First-principles data

K₂GeSi₃O₉ [P6₃/m] was studied in HSE06, where its theoretical VBM–CBM gap equals 6.29 eV.

Within r2SCAN, Sr₂H₃I [P3̄m1] is found to have a pressure coefficient of the mean refractive index of 15.57 10⁻³ per GPa, a largest stress-optical coefficient of 15.55 per TPa and a maximum acousto-optic figure of merit M2 for longitudinal waves of 11.3 10⁻¹⁵ s³/kg.

the sodium aluminum fluoride Na₃AlF₆ [P2₁/c] was studied in r²SCAN+rVV10, where its static dielectric constant ε0 equals 5.8. In experiments on it, the static permittivity is 8.13 (cryolite).

Li2CoBeP2 [P-4m2] was studied in r2SCAN, where its formation energy per atom equals -0.57 eV atom⁻¹.

the molybdenum nickel aluminum boride Mo₄Ni₃Al₅B₄ [Pmmm] was studied in r2SCAN, where its net magnetization equals 0.00 μB/atom.

Within r2SCAN, the calcium magnesium nitride Ca₂MgN₂ [I4/mmm] is found to have a volume of 16.9 Å³/atom.

Within r2SCAN, the lithium platinum beryllium boride Li₃Pt₃BeB [P6̄] is found to have a theoretical VBM–CBM gap of 0.00 eV.

Within PBEsol, at 300 K with vibrations, the Zr-Cu-Bi compound Zr₅CuBi₃ [P6₃/mcm] is found to have a PBEsol volume at 300 K including vibrational effects of 21.46 Å³/atom. Experimentally, it has a volume of 22.81 Å³/atom (293 K, diffraction).

TaO(AsO₄) [Pnma] was studied in r2SCAN, where its static dielectric constant ε0 equals 18.2.

Within r2SCAN, the potassium zirconium titanium oxide K₆ZrTi₂O₉ [Cm] is found to have a theoretical density of 3.16 g/cc, an energy relative to competing phases of 9 meV per atom and an atomization energy per atom of 5.20 eV atom⁻¹.

the cesium rubidium tin oxide CsRbSnO₂ [P2₁/m] was studied in r²SCAN+rVV10, where its net magnetization equals 0.00 μB/atom.

the sodium palladium carbide Na₂PdC₂ [P3̄m1] was studied in r²SCAN+rVV10, where its theoretical density equals 3.33 g/cc, its energy relative to competing phases equals 43 meV per atom and its atomization energy per atom equals 4.42 eV atom⁻¹.

the neodymium terbium oxide NdTbO₃ [P3m1] (compare: mixture) was studied in PBEsol against the same mixture, where its energy above the competing phase assemblage at the GGA-PBEsol level equals 27 meV per atom.

Within r2SCAN, the calcium zinc titanium oxide CaZnTi₂O₆ [P4₂/nmc] is found to have a formation energy per atom of -3.04 eV atom⁻¹.

Within r²SCAN+rVV10, from the Fermi surface, the Sr-Ag-Sn compound SrAgSn [P6₃/mmc] is found to have a ⟨ħω_p⟩ of 3.98 eV.

the silver gold oxide AgAu₃O₆ [P1] was studied in r2SCAN, where its theoretical density equals 10.07 g/cc, its energy relative to competing phases equals 43 meV per atom and its atomization energy per atom equals 3.15 eV atom⁻¹.

Within r²SCAN, Reuss's bound at 300 K, Zn₅I₂O₁₂ [R3̄] is found to have a Reuss bulk modulus KR at 300 K (r2SCAN) of 127.5 GPa.

KTi₂As₂H [P4/mmm] was studied in r²SCAN+rVV10 (remark: the magnetic order is undecided), where its net magnetization equals 0.13 μB/atom.

LiScSe2 [I41/amd] was studied in r2SCAN, where its electronic dielectric constant equals 7.83.

Within HSE06, the vanadium oxide V₂O₅ [P4/n] is found to have a theoretical VBM–CBM gap of 2.56 eV. Experimentally, V2O5 (Pmmn) has a band gap of 2.4 eV.

the lead oxide PbO [I4/mmm] was studied in HSE06, where its theoretical VBM–CBM gap equals 2.87 eV. In experiments on PbO (phase not stated), the band gap is 1.9 eV (298 K).

Within r²SCAN+rVV10 with independent particles and HSE06's gap, the rubidium tantalum niobium nitride Rb₂TaNbN₄ [I4̄] is found to have an ε∞ (IPA) of 5.41, a Vd of 10.3, a spread of the absorption onset energy E_onset between polarisations of 0.16 eV, a theoretical maximum solar cell efficiency for a film 500 nm thick of 2.2 % and an abs. coeff. (589 nm) of 0.00 per μm.

Within r2SCAN, the lithium lanthanum antimonide LiLaSb₂ [P2₁/m] is found to have a formation energy per atom of -1.06 eV atom⁻¹.

Within r2SCAN, K₂P₂S₆ [Immm] is found to have a theoretical VBM–CBM gap of 1.99 eV.

the potassium lithium mercury arsenide KLiHg₂As₂ [P3̄m1] was studied in r2SCAN, where its theoretical density equals 6.63 g/cc, its energy relative to competing phases equals 41 meV per atom, its atomization energy per atom equals 1.89 eV atom⁻¹ and its N(EF) equals 0.05 per eV per atom.

the molybdenum phosphide Mo₂P₃ [P6̄m2] was studied in r²SCAN, quasi-harmonic to first order, where its mean linear thermal expansion coefficient at 300 K from r2SCAN equals 4.8 10⁻⁶/K, its r2SCAN average linear TEC in the range 300–1000 K equals 5.5 10⁻⁶/K, its Grüneisen γ (300 K, r²SCAN) equals 1.09 and its r2SCAN thermal pressure coefficient at 300 K equals 2.41 MPa/K.

the tantalum ruthenium rhodium boride Ta₂Ru₃RhB₄ [P1] was studied in PBE, from the Fermi surface, where its ⟨ħω_p⟩ equals 1.82 eV.

Within r2SCAN, Tl₂Se₂S [Cmc2₁] is found to have an electronic dielectric constant of 10.16.

Within r2SCAN, the cesium chloride CsCl₃ [R3̄m] is found to have a volume of 32.3 Å³/atom.

the sodium copper selenide Na₃Cu₄Se₄ [P2/m] was studied in PBEsol, where its theoretical density equals 4.98 g/cc and its N(EF) equals 0.26 per eV per atom.

Within r²SCAN+rVV10, Li2PdH4 [I4/mmm] is found to have a theoretical VBM–CBM gap of 1.59 eV.

Within r2SCAN, AgGaGeSe₄ [I4̄] is found to have a theoretical density of 5.15 g/cc, an energy relative to competing phases of -3 meV per atom and an atomization energy per atom of 3.26 eV atom⁻¹. In experiments on AgGaGeSe4 (tetragonal, I-42d), the density is 5.389 g/cm³ (calculated from X-ray cell).